First-principles data

Experiment gives PtSi (Pnma) a = 5.595, b = 3.603, c = 5.932 Å (diffraction, on the paper's own axes). Experiment gives unstrained PtSi (MnP type, Pnma) a density of 12.4 g/cm³. At the PBE level, orthorhombic PtSi (-1% biaxial strain in the (001) plane) shows a length of lattice vector a of 5.600 Å, a unit-cell parameter b of 3.599 Å, a length of lattice vector c of 6.036 Å, a crystal density of 12.19 g/cm3, a mean nearest-neighbour (NN) spacing of 2.434 Å and a shortest center-to-vertex distance in the Si coordination polyhedron of 2.434 Å.

According to r²SCAN, a sheet of TaMo3Se8 (tantalum molybdenum selenide) has a length of lattice vector a of 3.369 Å, a unit-cell parameter b of 11.66 Å, a mean nearest-neighbour (NN) spacing of 2.538 Å and a vertical height h between the lowest and highest atoms of 3.329 Å.